First-principles data

AFQMC on cohesion (with the RPA's size correction) predicts that HgZnAs4 (space group C2) has a cohesive energy by AFQMC of 2.28 eV per atom and a share of the cohesive energy that comes from correlation of 77 %. r2SCANh gives Be7Mg3H20 (space group P21) a formation energy of -0.14 eV per atom. In experiments on CoAgF5 (C2/c), the volume is 13.41 Å³/atom (293 K, diffraction). r2SCAN+U gives CoAgF5 (space group C2/c) a volume of 13.6 Å³ per atom. r2SCAN meta-GGA gives the (011) facet of RuCo4La (space group Cmmm) a work function of 3.48 eV. r2SCAN meta-GGA gives Pt4Si (space group P-421c) a density of 17.86 g/cm³, an energy above competing phases of 120 meV/atom, a cohesive energy of 5.84 eV/atom and a states at Fermi level of 0.45 per eV per atom. r2SCAN meta-GGA predicts that MnCo4O8 (space group P21/c) has a magnetic moment of 0.00 μB per atom. r2SCAN meta-GGA gives NbLi8Se6 (space group R-3) a largest atomic moment of 0.72 μB, a magnetisation of 0.04 T and a lead of parallel spins over the best other order of 1 meV per magnetic atom. r2SCAN meta-GGA gives AuSr3PO2 (space group Cmme) a density of 5.72 g/cm³, an energy above competing phases of 223 meV/atom and a cohesive energy of 4.48 eV/atom.